sulfurous anhydride (SO2) (Cc, #9)
functional: HSE06+D3
mean atomic volume: 20.3 Å3/atom
observed: SO2 (Aea2): volume 18.45 Å³/atom (143 K, diffraction)

Ca1 Mg2 S3 (C2/m, #12)
functional: r2SCAN meta-GGA
hole conductivity effective mass (directional harmonic mean): 0.554 m₀
Voigt–Reuss–Hill shear modulus: 48.17 GPa
Young's modulus (Voigt–Reuss–Hill average): 118.1 GPa
Poisson's ratio (Voigt–Reuss–Hill average): 0.226
longitudinal wave speed cL in a polycrystal: 7.189 km s⁻¹

FePt5 (C2/m)
functional: PET-OMat-S (machine-learned potential)
minimum optical phonon frequency ω_min at the Γ point (imaginary modes negative): 70.36 1/cm

Cs2 F12 Fe3 Zr1 (C2/m, #12)
functional: PBE+U
lattice constant a: 13.13 Å
unit cell dimension b: 7.603 Å
unit-cell parameter c: 7.935 Å
β (conventional cell): 123.5 degrees

MoGeO4 (Pmmm)
functional: GGA-PBEsol
remark: doubtful
total-energy difference E − E(ordered I41md): -18.56 meV atom⁻¹

C4 Cl3 Co1 O4 Sn1 (R3, #146)
functional: LDA+U
conduction-band effective mass: 3.89 m₀

TiSiO4 (F-43m)
functional: SevenNet-l3i5 (machine-learned potential)
longitudinal wave speed cL in a polycrystal: 8.629 km s⁻¹
transverse acoustic velocity vT in polycrystalline form: 3.625 km s⁻¹
θD from the mean sound velocity: 442.5 K

Ga1 Sr6 Zn1 (Cmmm, #65)
functional: GGA-PBEsol
mean atomic volume: 39.6 Å3/atom

Co5 Pd1 (P4/mmm, #123), (110) biaxial strain, ε∥ = +3%, ε⊥ = 0
functional: GGA-PBEsol
density of states within about 0.2 eV of the Fermi energy: 1.196 states/eV per atom
spin polarization near the Fermi level: -74.46 %
maximum local spin moment: 1.769 μ_B
average in-plane stress (tensile positive): 12.56 GPa

Cu7 Ni2 Sn3 (P3m1, #156)
functional: GGA-PBEsol
mean atomic volume: 13.5 Å3/atom

Te10 Ti4 Zr1 (P-3m1, #164)
functional: r2SCAN+rVV10
remark: doubtful: it includes the strain energy of another functional's geometry
formation enthalpy: -0.87 eV per atom

Ga1 Li7 (P-1, #2)
functional: HSE06 hybrid DFT
theoretical band gap Eg: 0.00 eV

α-selenious anhydride, under 3 GPa
functional: r2SCAN+D3(BJ)
lattice constant a: 8.019 Å
unit-cell parameter c: 5.002 Å
density ρ: 4.583 g/cc
average distance from each atom to its closest neighbor: 1.696 Å
minimum first-shell distance around Se: 1.644 Å
longest Se–X distance (X = first-shell neighbor): 1.800 Å
observed: SeO2 (selenolite, P42/mbc) at ambient pressure: a = 8.35, c = 5.08 Å (299 K, X-ray diffraction); SeO2 (selenolite, tetragonal, P42/mbc) at ambient pressure: density 4.161 g/cm³ (299 K, X-ray diffraction)

Cu1 In1 Pd2 (P4/mmm, #123)
functional: r2SCAN meta-GGA
formation enthalpy: -0.43 eV per atom

Ca1 Cl6 Rh1 (R-3, #148)
functional: SevenNet-l3i5 (machine-learned potential)
C44: 14.60 GPa
Poisson's ratio (Voigt–Reuss–Hill average): 0.265
longitudinal wave speed cL in a polycrystal: 3.201 km s⁻¹
transverse acoustic velocity vT in polycrystalline form: 1.812 km s⁻¹
θD from the mean sound velocity: 204.5 K

Be1 Mg1 Mn2 Te4 (Cm, #8), uniaxial strain ε = +1.5% along [010]
functional: r2SCAN50
theoretical band gap Eg: 4.98 eV